{"formula": "gamma-PdCl2", "sg": "P21/c", "case": "sheet, 1 layer", "xc": "mTASK", "ionization potential [eV]": 6.78}
{"formula": "Mg₃NiO₄", "sg": "Pm-3m", "case": "Pd_Ni defect, on 1 of 8 sublattice sites", "xc": "GGA-PBEsol", "net μ_spin per cell [Bohr magnetons]": 0.000, "largest local magnetic moment (spin contribution) [Bohr magnetons]": 1.281}
{"formula": "sulvanite-type Cu₃VTe₄", "sg": "P-43m", "case": "W_V defect, on 1 of 4 sublattice sites", "xc": "r²SCAN", "net μ_spin per cell [Bohr magnetons]": 1, "largest local magnetic moment (spin contribution) [Bohr magnetons]": 0.651}
{"formula": "Cs₂CoS₂F", "sg": "P-3m1", "xc": "r²SCAN+rVV10", "calculated VBM–CBM gap [eV]": 1.33}
{"formula": "Y₂CBr₂", "sg": "R-3m", "case": "sheet, 1L nanosheet", "xc": "r²SCAN+D3(BJ)-ATM", "calculated direct band gap [eV]": 1.242}
{"formula": "Co2AgCu2Al5", "sg": "Cm", "case": "(010) surface, 4.0 Å film", "xc": "r²SCAN", "density of states N(E) averaged over approximately E_F ± 0.2 eV [states/eV per atom]": 0.601}
{"formula": "Cs₂TeO₂F₄", "sg": "C2/m", "case": "neutral V_O defect, 36-atom supercell, referenced to the pure elements", "xc": "r²SCAN+rVV10", "remark": "doubtful: it includes the strain energy of another functional's geometry", "formation energy E_f [eV]": 0.98}
{"formula": "BaGe₂", "sg": "Pnma", "xc": "DD-r²SCANH", "calculated largest energy gap near the Fermi level [eV]": 1.179, "calculated highest occupied to lowest unoccupied eigenvalue gap [eV]": 1.179, "observed": "band gap = 1.0 eV (orthorhombic)"}
{"formula": "WMoAl₂N₄(11-20) surface", "sg": "P3m1", "case": "d_slab = 4.5 Å", "xc": "HSE", "conduction band minimum below the vacuum level [eV]": 3.14}
{"formula": "Ca₃RhCu(001) surface", "sg": "Pmmn", "case": "d_slab = 12.9 Å", "xc": "rev-vdW-DF2", "calculated VBM–CBM gap [eV]": 0.00}
{"formula": "KF", "sg": "Pm-3m", "case": "Cl substituting for F, 1 in 16", "xc": "GW (G0W0@HSE06)", "calculated largest energy gap near the Fermi level [eV]": 10.23, "calculated highest occupied to lowest unoccupied eigenvalue gap [eV]": 10.23, "observed": "undoped KF (Fm-3m): band gap = 11.0 eV"}
{"formula": "Ta₄NbV₃C₄", "sg": "P3m1", "case": "neutral v_Ta defect (site 3 of 4), 48-atom supercell, referenced to the pure elements", "xc": "PET-OMat-S (machine-learned potential)", "formation energy E_f [eV]": 4.46}
{"formula": "Zn₃Ta₂O₈", "sg": "C2/c", "case": "Ca_Zn defect (site 2 of 2), on 1 of 6 sublattice sites", "xc": "DFT-LDA", "calculated largest energy gap near the Fermi level [eV]": 3.441, "calculated highest occupied to lowest unoccupied eigenvalue gap [eV]": 3.441, "observed": "undoped Zn3Ta2O8 (C2/c): band gap = 4.5 eV (powder, UV-Vis diffuse reflectance)"}
{"formula": "Y₄ScS₄(100) surface", "sg": "I4/m", "case": "d_slab = 8.4 Å", "xc": "PET-MAD-S 1.6 (machine-learned potential)", "surface energy per unit area [J/m^2]": 1.06}
{"formula": "CuSn₄(100) surface", "sg": "P4/nbm", "case": "d_slab = 12.6 Å", "xc": "r²SCAN", "calculated VBM–CBM gap [eV]": 0.00}
{"formula": "CoTi₂Si₂", "sg": "P4/mbm", "case": "neutral V_Ti defect, 30-atom supercell, referenced to the pure elements", "xc": "GGA-PBEsol", "formation energy E_f [eV]": 3.34}
{"formula": "Ag3AsS4", "sg": "I-42m", "xc": "HSE", "unit cell dimension a [Å]": 5.762, "unit-cell parameter c [Å]": 11.14, "crystal density [g/cc]": 4.730, "mean nearest-neighbour distance [Å]": 2.334, "minimum distance between any two atoms [Å]": 2.189}
{"formula": "Ga₆N₅Sb", "sg": "Pm", "case": "neutral N_Ga defect (site 1 of 6), 24-atom supercell, referenced to the pure elements", "xc": "r²SCAN", "formation energy E_f [eV]": 1.89}
{"formula": "Pd₄Ge(100) surface", "sg": "Cmmm", "case": "d_slab = 6.0 Å", "xc": "HSE", "remark": "doubtful", "density of states N(E) averaged over approximately E_F ± 0.2 eV [states/eV per atom]": 0.363}
{"formula": "Mo₂S₂SeTe", "sg": "R3m", "case": "neutral Mo_S defect (site 2 of 2), 24-atom supercell, referenced to the pure elements", "xc": "HSE", "remark": "doubtful: it includes the strain energy of another functional's geometry", "formation energy E_f [eV]": 5.50}
{"formula": "TiTaGe", "sg": "I4/mmm", "case": "neutral V_Ta defect, 30 atoms/cell", "xc": "vdW-DF3-opt1", "density of states N(E) averaged over approximately E_F ± 0.4 eV [states/eV per atom]": 0.714}
{"formula": "Bi₂Sb₄SeTe₈", "sg": "C2/m", "xc": "r²SCAN+D4", "calculated VBM–CBM gap [eV]": 0.32}
{"formula": "VMoMn₂Co₁₂", "sg": "Imm2", "xc": "r²SCAN", "remark": "doubtful", "formation energy from the elements [eV atom⁻¹]": 0.09}
{"formula": "RuNbO₄(100) surface", "sg": "P-42₁m", "case": "d_slab = 9.6 Å", "xc": "r²SCAN", "surface energy per unit area [J/m^2]": 1.48}
{"formula": "Hf2TaS3Se3", "sg": "P3m1", "xc": "rVV10", "density of states N(E) averaged over approximately E_F ± 0.4 eV [states/eV per atom]": 0.290}
{"formula": "SrVNiAs₂", "sg": "I-4m2", "case": "neutral v_Ni defect, 25 atoms/cell", "xc": "GGA-PBEsol", "density of states N(E) averaged over approximately E_F ± 0.4 eV [states/eV per atom]": 0.552, "spin polarisation near the Fermi level [%]": 42.08, "net μ_spin per cell [Bohr magnetons]": 4.932, "largest local magnetic moment (spin contribution) [Bohr magnetons]": 1.091}
{"formula": "Nb₃W₂Mo₂(10-11) surface", "sg": "R-3m", "case": "d_slab = 7.7 Å", "xc": "HISS", "calculated VBM–CBM gap [eV]": 0.00}
{"formula": "InAl₃As₂Sb₂", "sg": "Cmm2", "case": "Zn_Al defect (site 1 of 2), on 1 of 12 sublattice sites", "xc": "r²SCAN", "unit cell dimension a [Å]": 8.485, "b lattice parameter [Å]": 8.521, "unit-cell parameter c [Å]": 6.033, "avg. dopant–NN distance (4 neighbors) [Å]": 2.559, "ΔV/V (per-atom volumes) [%]": -0.264}
{"formula": "Ta₃Mo(100) surface", "sg": "Pmma", "case": "d_slab = 4.6 Å", "xc": "HSE", "work function Φ [eV]": 4.66}
{"formula": "NaLiH₆Si₄O₁₂", "sg": "Cc", "xc": "GGA-PBEsol", "formation energy from the elements [eV atom⁻¹]": -2.11}
{"formula": "Sc₃In₃Ga₂N₈", "sg": "Cm", "case": "neutral V_N defect (site 5 of 8), 48 atoms/cell", "xc": "r²SCAN", "average outward displacement of the defect's nearest neighbors [Å]": 0.039, "maximum host-atom displacement [Å]": 0.165}
{"formula": "Fe₃Co₄Ni₅", "sg": "P2/m", "case": "Zn_Ni defect (site 1 of 3), on 1 of 10 sublattice sites", "xc": "MACE-MPA-0 (machine-learned potential)", "substitutional energy [eV]": 0.23}